Calculated properties

DFT-PBEsol gives MnFeSi2 in P2_1 a DOS within ~0.2 eV of EF of 0.756 states/eV per atom, an electron spin polarization in an energy window around EF of -33.08 % and a max. atomic spin moment ms of 0.657 Bohr magnetons. DFT (r2SCAN) predicts that a (110)-oriented surface of NiCuAl2 in Fm-3m (d_slab = 10.3 Å) (remark: doubtful) has a DOS within ~0.2 eV of EF of 0.330 states/eV per atom. DFT (r2SCAN) predicts that a neutral phosphorus vacancy (V_P) (site 3 of 8) in In2Ga5AlP8 in P3m1 (cell size N_atoms = 48) has an average outward breathing displacement of the defect's nearest neighbours of -0.291 Å and a max. displacement of host atoms of 0.338 Å. r²SCAN+rVV10 predicts that CrPd14Te in P4/mmm has a DOS within ~0.4 eV of EF of 1.158 states/eV per atom, an electron spin polarization in an energy window around EF of 21.08 % and a max. atomic spin moment ms of 3.475 Bohr magnetons. DFT-PBEsol predicts that RuPt2 in I4/mmm has a DOS within ~0.4 eV of EF of 1.328 states/eV per atom. hybrid DFT (HSE06) predicts that a (10-10)-oriented surface of MgFe2 in P6_3/mmc (d_slab = 4.1 Å) has a DOS within ~0.2 eV of EF of 0.255 states/eV per atom, an electron spin polarization in an energy window around EF of -3.84 % and a max. atomic spin moment ms of 3.179 Bohr magnetons. HISS gives S substituting for O (site 2 of 2) in CuGaO2 in Pna21 (1 in 16) a calculated maximum gap around the Fermi energy of 2.146 eV and a calculated HOMO-LUMO gap of 2.146 eV. In the lab, undoped CuGaO2 (Pna21) shows a band gap of 1.47 eV (powder, diffuse reflectance absorption edge). rMS-RPBEl predicts that a (100)-oriented surface of MgHf2Ni2 in P4/mbm (d_slab = 3.6 Å) has a DOS within ~0.2 eV of EF of 0.829 states/eV per atom. DFT (r2SCAN) gives a neutral gold vacancy (V_Au) (6-fold site) in YAu5 in F-43m (cell size N_atoms = 24) a DOS within ~0.4 eV of EF of 0.425 states/eV per atom. mBEEF predicts that gold substituting for platinum (Au_Pt) in BaSrPt in F-43m (1/8 substitution) (remark: doubtful: it includes the strain energy of another functional's geometry) has a ΔE_sub of 0.3 eV. DFT (r2SCAN) gives cobalt substituting for copper (Co_Cu) in MgHfNiCu in F-43m (1/8 substitution) a DOS within ~0.4 eV of EF of 0.595 states/eV per atom. hybrid DFT (HSE06) gives Pt3Ag5 in P4/mmm (remark: doubtful: it includes the strain energy of another functional's geometry) an E_f of 0.0 eV atom⁻¹. SOGGA predicts that hafnium substituting for titanium (Hf_Ti) in TiV7 in R-3m (1/4 substitution) (remark: doubtful: it includes the strain energy of another functional's geometry) has a ΔE_sub of 0.5 eV. DFT (r2SCAN) gives Rb2TlBr3 in Immm a volume per atom of 40 Å^3/atom. DFT (r2SCAN) predicts that MgCd6Se6Te in R3m has a unit-cell parameter a of 4.368 Å and a lattice constant c of 74.83 Å. DFT (r2SCAN) gives a neutral selenium vacancy (V_Se) (site 3 of 3) in WSn3S4Se4 in Cm (cell size N_atoms = 24) an average outward breathing displacement of the defect's nearest neighbours of 0.277 Å and a max. displacement of host atoms of 0.309 Å.